DFT results

HSE06@PBE gives K$_{2}$PtC$_{2}$ [P$\bar{3}$m1, No. 164] a calculated band gap of 1.71 eV.
HSE06@PBE predicts that NaMgBO$_{3}$ [C2/c, No. 15] (+1% [100] uniaxial strain, lateral dimensions fixed) has a calculated band gap of 5.32 eV.
PW91 predicts that tetragonal PbTiO$_{3}$ has a calculated band gap of 1.69 eV.
GGA-PBEsol predicts that Hf$_{4}$S$_{5}$Se$_{3}$ [Cm, No. 8] (remark: doubtful: the gap is so narrow that the bands may be crossed or inverted) has a calculated band gap of 0.12 eV.
GGA-PBE gives Ba$_{3}$Ti$_{2}$SnO$_{9}$ [Cmmm, No. 65] (uniaxial strain ε = +1.2% along [100]) a calculated band gap of 2.24 eV.
PW91 gives Li$_{2}$CaGeO$_{4}$ [I$\bar{4}$2m, No. 121] a calculated band gap of 4.20 eV.
HSE06@PBE gives Al2BiBr [Cm] (remark: doubtful: the step to a band edge, which was taken from another method's bands, may not hold here) a calculated band gap of 0.51 eV.
GW (G0W0 from PBE) gives monoclinic InGaAl2N4 [#6] a calculated band gap of 2.78 eV.
HSE06@PBE predicts that HfSi$_{2}$N$_{4}$ [Pm, No. 6] has a calculated band gap of 3.73 eV.
LDA predicts that CdSnO$_{3}$ [C2/m, No. 12] (+2% (010) biaxial strain) has a calculated band gap of 0.23 eV. Experiment gives unstrained CdSnO3 (Pnma) an optical gap of 3.0 eV (at an unstated temperature).
GGA-PBEsol gives Cs$_{2}$LiBiBr$_{6}$ [Fm$\bar{3}$m, No. 225] (uniaxial strain ε = -0.5% along [111]) a calculated band gap of 2.83 eV.
HSE06@PBE predicts that LuGaO3 [P63/mmc] has a calculated band gap of 4.12 eV.
PBE0@PBE gives Mg2CdZnO4 [Pm] (+2% biaxial strain in the (001) plane, other dimensions held) a calculated band gap of 3.43 eV.
B3LYP predicts that MgAl2O4 [Fd-3m] (on the lattice of MgGa2O4) has a calculated band gap of 6.65 eV.
rSCAN predicts that CdMnSe$_{2}$ [P3m1, No. 156] (constrained to the CdZnSe$_{2}$ lattice) has a calculated band gap of 0.83 eV.
HSE06@PBE predicts that MgCd$_{2}$STe$_{2}$ [Imm2, No. 44] (+1% (100) biaxial strain) has a calculated band gap of 1.45 eV.
GGA-PBE gives a two-dimensional crystal of SnGeO$_{2}$ a calculated band gap of 2.94 eV.
RPBE gives Sc3TiN4 [Pm-3m] a calculated band gap of 0.00 eV.
GGA-PBEsol predicts that Au$_{5}$Ag$_{3}$Sn$_{8}$ [P$\bar{3}$m1, No. 164] has a calculated band gap of 0.00 eV.
HSE06@PBE gives cubic CsPbCl$_{3}$ a calculated band gap of 2.82 eV.
WC predicts that cubic PbZrO$_{3}$ has a calculated band gap of 2.30 eV.
WC predicts that eta-AuSn4 [Ccce] (+0.5% biaxial strain in the (001) plane) has a calculated band gap of 0.00 eV.
HSE06@PBE gives rutile HfO2 [P42/mnm] a calculated band gap of 5.74 eV. As measured, HfO2 (phase not stated) has a band gap of 5.68 eV.
GGA-PBEsol gives CoAu2Cu [C2/m] (+4.5% shear strain between [100] and [010]) a calculated band gap of 0.00 eV.